Calculated properties

compound	symmetry	functional	remark	total magnetic moment per atom [μ_B/atom]	observed
Heusler Co₂SnTi	-	PBE	-	0.50	saturation moment per atom = 0.4925 μB (L2_1 Heusler, 5 K, SQUID magnetometry)
monoclinic EuGeK₂Se₅	#14	r2SCAN	-	0.78	-
orthorhombic perovskite sodium trifluoromanganate	-	r2SCAN+D4	in its own antiferromagnetic order	0.00	-
monoclinic Co₂Na₇O₆	#15	MS2	in its own antiferromagnetic order	0.00	-
TiFe	Pm-3m	optB88-vdW	-	0.00	-
orthorhombic GaY	#63	rev-vdW-DF2	-	0.00	-
FeAl2O4	Fd-3m	BEEF-vdW	in its own antiferromagnetic order	0.00	-
hexagonal B₂₀Eu₉MgO₄₁S₂	#176	PBE	-	0.78	-
pyrite-type nickel disulphide	#205	PBEsol	in its own antiferromagnetic order	0.00	-
MnAl2O4 spinel	Fd-3m	SCAN	in its own antiferromagnetic order	0.00	-
cubic caesium	#229	optB88-vdW	-	0.00	-
CuAl2-type iron digermanide	-	LDA	in its own antiferromagnetic order	0.00	-
hexagonal pentatitanium trisilicide	-	PBEsol	-	0.00	-
hexagonal AgGeYb	#189	vdW-DF2	-	0.00	-
rhombohedral chromic bromide	-	HSEsol	-	0.75	saturation moment per atom = 0.75 μB (extrapolated to 0 K)
NiSO4·H2O	C2/c	HSEsol	in its own antiferromagnetic order	0.00	-